MoTaSe$_3$Te [P3m1, No. 156] by r2SCAN+rVV10 -> computed E$_{gap}$ 0.00 eV
MoHfO$_4$ [P4/mmm, No. 123] by vdW-DF-cx (remark: not the ground state) -> computed E$_{gap}$ 0.17 eV
zincblende ZnSe by HSEsol -> computed E$_{gap}$ 2.38 eV; vs experiment: band gap 2.58 eV (sphalerite, at Γ)
Al$_{10}$CrTa [P312, No. 149] by DFT-PBE -> computed E$_{gap}$ 0.00 eV
tetragonal YLiO$_2$ by DFT (LDA) -> computed E$_{gap}$ 4.33 eV
TiSi3O8 [P2/m] by r2SCAN0 -> computed E$_{gap}$ 3.87 eV
perovskite-type NbRbO$_3$ [Amm2, No. 38], [001] axis strained uniaxially by -2.4% by GW (G0W0@PBE) -> computed E$_{gap}$ 3.24 eV
NiZn$_2$O$_3$ [P-3m1, No. 164] by DFT-HSE06 -> computed E$_{gap}$ 2.81 eV
Mn$_2$Na$_2$PAs [P4mm, No. 99], AFM, alternating (001) planes by DFT-PBEsol -> computed E$_{gap}$ 0.00 eV
Mo$_2$WHfN$_4$ [P2/m, No. 10], shear strain of +1.5% between the [010] and [100] directions by DFT-PBE -> computed E$_{gap}$ 0.00 eV
h-BN, [11-20] axis strained uniaxially by -1% by DFT (LDA) -> computed E$_{gap}$ 3.39 eV; vs experiment: unstrained BN (hexagonal, P63/mmc): band gap 6.4 eV (approximate)
LuRbSe$_2$ [R-3m, No. 166], +3% [0001] uniaxial strain, lateral dimensions fixed by PW91 -> computed E$_{gap}$ 1.95 eV
ZrPN3 [Amm2] by GW (G0W0@PBEsol) -> computed E$_{gap}$ 1.71 eV
YGa$_3$In$_2$N$_6$ [P3m1, No. 156], (0001) in-plane biaxial strain of +0.75% by HSE06@PBE -> computed E$_{gap}$ 1.57 eV
moissanite-6H (SiC), relaxed from P63mc polymorph 2 by PBE+D3(BJ) -> computed E$_{gap}$ 2.03 eV; vs experiment: band gap 3.0 eV (6H, UV-Vis-NIR transmission)
ZnSnS$_2$ [P4/mmm, No. 123] by rSCAN -> computed E$_{gap}$ 0.00 eV
Ti$_2$W$_2$S$_7$Se [Pm, No. 6] by r2SCAN+rVV10 -> computed E$_{gap}$ 0.00 eV
NiPdSi$_2$ [Pmn2$_1$, No. 31], (010) in-plane biaxial strain of -2.4% by DFT-PBEsol -> computed E$_{gap}$ 0.00 eV
Ta5ZrC3Si3 [Cm] by DFT-PBEsol -> computed E$_{gap}$ 0.00 eV
Zn$_5$SSe$_2$Te$_2$ [Imm2, No. 44], -2.4% [100] uniaxial strain, lateral dimensions fixed by DFT-PBEsol -> computed E$_{gap}$ 0.92 eV
wurtzite CdS [P6$_3$mc, No. 186], (0001) in-plane biaxial strain of +2.4% by DFT (LDA) -> computed E$_{gap}$ 0.97 eV; vs experiment: unstrained CdS (greenockite, P63mc): band gap 2.4 eV
Sn4SSeTe2 [Pm], -0.8% biaxial strain in the (001) plane by GW (G0W0@PBE) -> computed E$_{gap}$ 0.97 eV
CdHg$_2$SeTe$_2$ [I-4m2, No. 119] by DFT-PBE -> computed E$_{gap}$ 0.00 eV
Mg3ZnS4 [Pm-3m] by HSE06@PBE -> computed E$_{gap}$ 1.03 eV
TaLiO$_3$ [C2/c, No. 15] by revPBE -> computed E$_{gap}$ 4.20 eV; vs experiment: TaLiO3 (R3c): band gap 4.71 eV (UV absorption edge)
Mo$_2$S$_3$Se [Cm, No. 8] by HSE06@PBE -> computed E$_{gap}$ 1.17 eV; vs experiment: Mo2S3Se (alloy, P63/mmc): optical gap 1.79 eV (1 layer, photoluminescence)
WMo2VS8 [Imm2], -3.6% biaxial strain in the (010) plane by GFN1-xTB (tight binding) (remark: doubtful: it relaxed to a cell whose proportions differ from the given one's by over 8%) -> computed E$_{gap}$ 0.00 eV
rhombohedral perovskite AlBiO$_3$ by DFT-HSE06 -> computed E$_{gap}$ 3.97 eV
BiSbSe2Te [R3m] by r2SCAN+D3(BJ) -> computed E$_{gap}$ 0.79 eV; vs experiment: BiSbSe2Te (tetradymite solid solution, R-3m): band gap 0.3 eV (77 K, scanning tunneling spectroscopy)
In$_3$PAsSb [Imm2, No. 44], (100) in-plane biaxial strain of +0.75% by RPBE+D3 -> computed E$_{gap}$ 0.00 eV
SiGe3C4 [P-43m], -3% biaxial strain in the (111) plane by HSE06@PBE -> computed E$_{gap}$ 2.34 eV
PbGeSSe [Pmc2$_1$, No. 26], (010) in-plane biaxial strain of -1% by PW91 (remark: doubtful) -> computed E$_{gap}$ 0.80 eV